Calculations on ordered Sn0.4Si0.6 (space group C2/m, no. 12) with optPBE-vdW yield a computed band gap of 0.33 eV.
Calculations on Zr4AlC2As (space group P-6m2, no. 187) with HSE06 yield a computed band gap of 0.00 eV.
Calculations on Ga2AlP3 (space group I-4m2, no. 119) (pressure: 3 GPa) with PBEsol yield a computed band gap of 1.40 eV.
Measurements on unstrained InNbO4 (P2/c) find a volume of 11.96 Å³/atom (diffraction). With r2SCAN+D3(BJ), we obtain for InNbO4 (space group Pnc2, no. 30) (+1.2% isotropic strain within the (001) plane) a volume of 12.2 Å³/atom.
Calculations on AcKSe2 (space group R-3m, no. 166) (constrained to the AcTlSe2 lattice) with r2SCAN yield a static permittivity of 10.9.
Calculations on Li2LuO6Br (space group R-3, no. 148) (pressure: 8 GPa) with PBEsol yield a static permittivity of 14.4.
With r2SCAN, we obtain for In2Ga3AsSb4 (space group R3m, no. 160) (remark: without LO-TO splitting) a top optical phonon of 245 cm-1.
With GFN1-xTB (tight binding), we obtain for Ga3AlPAs3 (space group P3m1, no. 156) (+1% isotropic strain within the (0001) plane) a lowest optical phonon at the zone centre (negative if imaginary) of 43.06 cm⁻¹.
Calculations on VMnAl2 (space group F-43m) with PBEsol yield a shear modulus (Hill average) of 62.55 GPa, a Young's modulus (Hill average) of 168.0 GPa, an elastic constant C11 of 226.4 GPa, an elastic constant C12 of 154.5 GPa and an elastic constant C44 of 90.66 GPa.
Calculations on Zn3STe2 (space group C222) with r2SCAN yield a mean electron mass of 0.11 m_e.
Calculations on Sc2MoAl2Ga (space group C2/m, no. 12) with HSE06 yield a longitudinal speed of sound in a polycrystal of 6.703 km/s, a transverse speed of sound in a polycrystal of 3.946 km/s and an elastic Debye temperature of 498.5 K.
Calculations on Ba3Si5 (space group P-62m, no. 189) with PBEsol yield a lowest optical phonon at the zone centre (negative if imaginary) of 88.09 cm⁻¹, a resistivity from phonons at 300 K (in the basal plane) of 120.5 μΩ cm, a resistivity from phonons at 300 K (along c) of 162.7 μΩ cm and an electrons' mean free path at 300 K of 3.347 nm.
With CAM-B3LYP, we obtain for CaVZnF6 (space group P312) a computed band gap of 6.25 eV.
Calculations on LiAg3I4 (space group I-42m, no. 121) (+3% biaxial strain in (001), no Poisson relaxation) with PBEsol yield a lowest optical phonon at the zone centre (negative if imaginary) of 32.26 cm⁻¹, a mean electronic relative permittivity of 4.627, a long-wavelength refractive index (mean over directions) of 2.151 and a birefringence (extraordinary less ordinary index) of -0.019.
Calculations on In3GaAlP5 (space group Cm) with LDA yield a mean electron mass of 0.08 m_e.
Calculations on Ta3In (space group P4/mmm, no. 123) (-2.4% isotropic strain within the (100) plane) with HISS+SOC yield a density of states within about 0.2 eV of the Fermi level of 0.476 states/eV per atom, a mean Fermi velocity of 3.999 10⁵ m/s, an energy relative to the unstrained cell of 16.72 meV/atom and a mean in-plane stress, positive in tension of -5.963 GPa.
Calculations on zinc-blende SiGe (space group F-43m) with PET-OMAD-S (machine-learned potential) yield a mean lattice thermal conductivity at 300 K of 112.3 W/(m K) and a mean lattice thermal conductivity at 300 K with a single isotope of each element of 155.0 W/(m K).
Calculations on Zr2VN3 (space group Amm2, no. 38) with r2SCAN yield a computed band gap of 0.00 eV.
With WC, we obtain for K2BaW2O8 (space group R-3m, no. 166) a mean electron mass of 0.49 m_e.
Calculations on MgY3N (space group Pm-3m, no. 221) (-1.5% isotropic strain within the (001) plane) with PET-OMAD-S (machine-learned potential) yield a lowest optical phonon at the zone centre (negative if imaginary) of 121.6 cm⁻¹.
Calculations on Pt2AgGa (space group P4/mmm, no. 123) with LDA yield a density of states within about 0.4 eV of the Fermi level of 0.255 states/eV per atom.
Calculations on Li4RaSb2 (space group R-3m, no. 166) (-1% isotropic strain within the (0001) plane) with revTPSS yield an energy relative to the unstrained cell of 1.245 meV/atom and a mean in-plane stress, positive in tension of -0.787 GPa.
With r2SCAN, we obtain for Hf4AlSnC2 (space group P-6m2, no. 187) a density of states within about 0.2 eV of the Fermi level of 0.290 states/eV per atom.
With r2SCAN+rVV10, we obtain for Ge2As2Te5 (space group P-3m1) (-0.75% uniaxial strain along [11-20]) a computed band gap of 0.27 eV.